Calculated properties

formula & symmetry & system & functional & remark & net moment [μB/atom] & expt. \\
\hline
CuCo2Ni & R-3m & - & DFT-PBE & - & 0.97 & - \\
Ni$_4$TiSnO$_8$ & F-43m, no. 216 & - & PBEsol+U & not the ground state & 0.57 & - \\
Fe2Co2PdNi3 & Pmm2 & +3% biaxial strain in the (001) plane, other dimensions held & DFT-PBE & - & 1.43 & - \\
Fe$_6$MnPt & P4/mmm, no. 123 & - & DFT-PBEsol & - & 2.03 & - \\
V$_{12}$AsP$_6$ & P-6, no. 174 & - & DFT-PBE & - & 0.00 & - \\
B2 MnZn & Pm-3m & - & DFT-r2SCAN & - & 0.00 & - \\
rhodochrosite (CMnO3) & - & - & DFT-PBEsol & not the ground state & 1.00 & - \\
Bi$_2$FeAlO$_6$ & C2/m, no. 12 & - & AM05 & doubtful & 0.25 & - \\
WVMo2O8 & Pmmm & - & DFT-PBEsol & - & 0.00 & - \\
MnTiO$_3$-II & - & under biaxial strain of +3% in the (0001) plane & DFT-PBE & - & 0.00 & - \\
GdCu10P4 & C2/m & - & PBE+U & - & 0.48 & - \\
NiCu$_3$ & R-3m, no. 166 & - & DFT-PBE & - & 0.04 & - \\
Co$_2$Al & P-3m1, no. 164 & - & DFT-PBEsol & - & 0.67 & - \\
Sr$_2$TiMnO$_6$ & P4/mmm, no. 123 & - & DFT (LDA) & not the ground state & 0.30 & - \\
L10 NiFe & P4/mmm & - & RPBE & - & 1.64 & Fe0.5Ni0.5 (alloy, Fm-3m): saturation moment per atom = 1.69 μB (experimental value quoted from Swartzendruber et al.) \\
FeYAsS & P4/nmm, no. 129 & AFM, alternating (110) planes & PW91 & - & 0.00 & - \\
Mn$_2$Cu$_3$In & Cmc2$_1$, no. 36 & - & DFT-PBE & - & 0.03 & - \\
VTaSe4 & P-6m2 & +1.6% biaxial strain in the (0001) plane, other dimensions held & PBE+rVV10L & - & 0.15 & - \\
W$_2$CrS$_6$O$_3$ & Cmmm, no. 65 & - & DFT-PBEsol & - & 0.21 & - \\
hexagonal Fe$_3$Sn & - & AFM, alternating (0001) planes & MS2 & - & 0.00 & Fe3Sn (P63/mmc): saturation moment per atom = 1.7 μB (single crystal, 2 K, SQUID magnetometry) \\
CsCl-type FeAl & - & 5 GPa & DFT-PBEsol & - & 0.32 & - \\
Cu$_3$NiO$_3$ & R-3c, no. 167 & - & PBE+U & - & 0.22 & - \\
Co$_5$Pd$_3$ & Pm, no. 6 & under biaxial strain of +1% in the (100) plane & DFT-PBEsol & - & 1.20 & - \\
MgCdCu$_2$O$_4$ & P3m1, no. 156 & - & DFT-PBE & - & 0.18 & - \\